NaGaSe2 in I-42d | HSE | computed smallest direct gap 2.849 eV | hole mass (harmonic mean over directions) 0.530 m_e
ScGa4AlSb6 in P3m1, no. 156 | AM05 (remark: doubtful: it includes the strain energy of another functional's geometry) | formation energy -0.2 eV/atom
ordered Cd0.5Zn0.5S0.5Se0.5 in R3m, no. 160 | GGA-PBEsol | lowest optical phonon at the zone centre (negative if imaginary) 28.73 cm⁻¹
GdVO4 in I41/amd, no. 141 | r²SCAN (remark: without LO-TO splitting) | highest zone-center phonon frequency 905 cm-1; vs expt.: highest zone-centre phonon = 884 cm⁻¹ (Raman)